Computed values

In experiments on Fe2BaSe3 (Pnma), the ordered moment is 2.8 μB (orthorhombic Pnma, powder, for Fe, neutron scattering). orthorhombic Fe2BaSe3 [Pnma] was studied in MS2, where its spin magnetic moment of Fe equals 3.01 Bohr magnetons.
monoclinic FePb4Sb6S14 [P21/c] was studied in PBE, where its spin magnetic moment of Fe equals 3.12 Bohr magnetons.
Within HSEsol, cubic iron disulfide is found to have a spin magnetic moment of Fe of 0.00 Bohr magnetons.
In experiments on LiFePO4 (Pnma), the ordered moment is 3.93 μB (olivine, single crystal, for Fe, 10 K, single-crystal neutron diffraction). Within BLYP, alpha-lithium iron phosphate is found to have a spin magnetic moment of Fe of 3.31 Bohr magnetons.
Fe3Al2Si4 [Cmcm] was studied in rev-vdW-DF2, where its spin magnetic moment of Fe equals 0.00 Bohr magnetons.
Experimentally, FeGe (P213) has an ordered moment of 1 μB (for Fe). Within HSEsol, cubic iron germanide is found to have a spin magnetic moment of Fe of 2.77 Bohr magnetons.
Experiment gives CuFeS2 (I-42d) an ordered moment of 3.85 μB (chalcopyrite, tetragonal, for Fe, powder neutron diffraction). tetragonal copper iron sulfide [I-42d] was studied in PBE0, where its spin magnetic moment of Fe equals 3.70 Bohr magnetons.
In experiments on FeF2 (P42/mnm), the ordered moment is 3.93 μB (rutile, single crystal, for Fe, high-energy nonresonant magnetic x-ray diffraction). rutile FeF2 [P42/mnm] was studied in PBEsol, where its spin magnetic moment of Fe equals 3.33 Bohr magnetons.
LuFe2O4 [R-3m] was studied in r2SCAN+D3 (remark: D3 may have made this false), where its spin magnetic moment of Fe equals 3.54 Bohr magnetons.
In experiments on Fe (Im-3m), the ordered moment is 2.2 μB (for Fe, polarized neutron diffraction). ferrite (iron) was studied in vdW-DF2, where its spin magnetic moment of Fe equals 2.25 Bohr magnetons.
Experimentally, KFeO2 (Pbca) has an ordered moment of 3.91 μB (for Fe). Within PBE+U, orthorhombic potassium ferrite [Pbca] is found to have a spin magnetic moment of Fe of 3.57 Bohr magnetons.
chalcopyrite FeAgSe2 [I-42d] was studied in PBE+U, where its spin magnetic moment of Fe equals 3.35 Bohr magnetons.
Measurements on NaFeO2 (Pna21) find an ordered moment of 4.2 μB (β, for Fe, 290 K). Within r2SCAN, beta-sodium ferrite is found to have a spin magnetic moment of Fe of 3.49 Bohr magnetons.
In the lab, Fe3P (I-4) shows an ordered moment of 2.12 μB (for Fe, neutron diffraction). Fe3P [I-4] was studied in PBE0, where its spin magnetic moment of Fe equals 3.16 Bohr magnetons.
orthorhombic iron disilicide was studied in revPBE+D3, where its spin magnetic moment of Fe equals 0.00 Bohr magnetons.
In experiments on SrFe2As2 (I4/mmm), the ordered moment is 0.94 μB (for Fe). SrFe2As2 [I4/mmm] was studied in r2SCAN+D4, where its spin magnetic moment of Fe equals 2.84 Bohr magnetons.